First-principles data

compound	symmetry	system	theory	remark	result	measured
WV2MoO10	P-4	sheet, 2 layers	DFT-PBE	-	electron affinity (EA) 5.68 eV	-
Bi2Sb2SeS3Te2	-	neutral Te vacancy (next to 2 Bi and 4 Sb) in a sheet, 20-atom cell, from the pure elements	SevenNet-0 (machine-learned potential)	-	formation energy E_f 0.88 eV	-
Ag2In3(0001) surface	P-3m1	11.7 Å film	DFT-r2SCAN	-	mean NN distance 2.888 angstrom; slab thickness d between the centres of the outermost atoms 10.45 angstrom; shortest interatomic distance 2.833 angstrom	-
Na3Cl2Br(110) surface	I4/mmm	8.6 Å film	PET-OMat-S (machine-learned potential)	-	specific surface energy 0.12 J/m^2	-
AlB2-type ScB2(11-20) surface	-	10.9 Å film	DFT-PBEsol	-	mean NN distance 1.979 angstrom; slab thickness d between the centres of the outermost atoms 9.538 angstrom; shortest interatomic distance 1.625 angstrom	-
ordered SnS0.5Te0.5(010) surface	Cm	6.4 Å film	DFT-HSE06	doubtful: the step to a band edge, which was taken from another method's bands, may not hold here	electron affinity (EA) 4.02 eV	-
ordered Hg0.5Zn0.5Te(11-20) surface	R3m	8.9 Å film	DFT-HSE06	-	computed VBM–CBM gap 1.84 eV	-
CaCd2Sb2(10-11) surface	P-3m1	14.2 Å film	MACE-MPA-0 (machine-learned potential)	-	specific surface energy 0.53 J/m^2	-
Hf4ZrS10	-	As substituting for S (site 3 of 3) in a sheet, 10% As	DFT-PBE	doubtful	total spin moment ms of the cell 0.199 μB; highest spin moment of any atom 0.095 μB	-
Bi3Sb3SeS2Te6	Cm	-	MACE-MPA-0+D3(BJ) (machine-learned potential)	-	mean atomic volume 30.4 A^3/atom	-
Al5InTe3Se3	-	sheet	DFT (LDA)	doubtful: it includes the strain energy of another functional's geometry	enthalpy of mixing from the two-dimensional end members In2TeSe and Al2TeSe of the same structure type 5.676 meV per atom	-
Ti2Ni2GeSi	P21/m	-	DFT-r2SCAN	-	mean atomic volume 13.4 A^3/atom	-
HAl5O8	P6_3mc	Ge on the Al site (Ge_Al) (site 1 of 3), 1 in 10	DFT-HSE06	-	computed maximum gap around the Fermi energy 3.441 eV; computed electronic gap between occupied and empty levels 0.000 eV	-
ordered AlP0.75As0.25	P-4m2	Ge on the Al site (Ge_Al) (next to 2 As and 2 P), under +1.5% of biaxial strain in the (001) plane, 12.5% Ge	DFT-PBE	-	a-axis lattice constant 3.993 angstrom; cell length c 11.01 angstrom; average of the 4 shortest interatomic distances from the doping site 2.498 angstrom; relative variation of the volume per atom 0.366 %	-
TiAgZn3P4	P-43m	neutral Ti on the P site (Ti_P), 36-atom cell	DFT-PBE	-	electronic DOS in a window of about ±0.4 eV centered on the Fermi energy 0.204 states/eV per atom	-
Cu2ZnSnS4	I-4	Nb on the Sn site (Nb_Sn), 1 in 4	DFT-PBEsol	-	a-axis lattice constant 5.367 angstrom; cell length c 10.75 angstrom; average of the 4 shortest interatomic distances from the doping site 2.344 angstrom; relative variation of the volume per atom -0.768 %	-
MoW3Se2Te6	Pmm2	-	DFT-PBE	doubtful: it includes the strain energy of another functional's geometry	mixing enthalpy with respect to Pmm2 Mo2SeTe3 and Pmm2 W2SeTe3 4.617 meV per atom	-
HfBiZn(110) surface	P4/mmm	9.1 Å film	DFT-PBEsol	doubtful: the cells may differ in a second way, such as a distortion that only some of them made, so their differences needn't come from the stated change	WF 4.23 eV	-
Na8SnGeO6	P1	-	SevenNet-0 (machine-learned potential)	-	compression modulus 31 GPa	-
ordered Al0.5Ga0.5N	R-3m	-	DFT-PBE	-	mean atomic volume 9.1 A^3/atom	-
Fe2Co3NiO8	R-3m	-	RPBE	doubtful	computed VBM–CBM gap 0.00 eV	-
alpha-cristobalite GeO2	P4_12_12	neutral interstitial F atom (F_i), 24-atom cell	DFT-PBE	-	total spin moment ms of the cell 1 μB; highest spin moment of any atom 0.373 μB	-
Hf4CN3	Cmmm	neutral Hf monovacancy (V_Hf) (next to 1 C and 5 N), 32-atom cell	DFT-PBEsol	-	electronic DOS in a window of about ±0.4 eV centered on the Fermi energy 0.210 states/eV per atom	-
CsRb2Sn3I9	P-3m1	-	PBE+D3	-	electron effective mass m* 0.09 m₀	-
In2AlGaS6	R3	Cd on the In site (Cd_In) (site 1 of 2), 1 in 6	DFT-PBEsol	doubtful: the moment doesn't fit the electron count, so bands are partly filled on this k-mesh	total spin moment ms of the cell 0.740 μB; highest spin moment of any atom 0.050 μB	-
NbSSe	P-3m1	sheet, 4 layers	PBE+D3(BJ)	-	cleaving energy 0.55 J/m^2	-
TaNb3AsP3	Cm	-	DFT-PBEsol	-	a-axis lattice constant 11.85 angstrom; cell length b 3.352 angstrom; cell length c 6.685 angstrom; density ρ 8.179 g/cm^3; mean NN distance 2.523 angstrom; β (conventional cell) 106.4 °	-
GeSi2O6	C2	neutral interstitial Si (Si_i), 36-atom cell, from the pure elements	MACE-MPA-0 (machine-learned potential)	-	formation energy E_f 1.60 eV	-
Ga5AlSb6	P3m1	neutral interstitial Al (Al_i), 36-atom cell	DFT-r2SCAN	doubtful	total spin moment ms of the cell 0.308 μB; highest spin moment of any atom 0.023 μB	-
ZrTiNbN3(11-20) surface	P3m1	6.2 Å film	DFT-PBEsol	-	electronic DOS in a window of about ±0.2 eV centered on the Fermi energy 0.524 states/eV per atom	-
tetragonal zircon BiVO4	I41/amd	-	DFT-PBE	-	mean atomic volume 14.8 A^3/atom	volume 14.63 Å³/atom (diffraction)
ordered Ta0.5Nb0.5N(11-20) surface	P-6m2	8.9 Å film	DFT-PBE	-	mean NN distance 2.118 angstrom; slab thickness d between the centres of the outermost atoms 7.407 angstrom; shortest interatomic distance 2.017 angstrom	-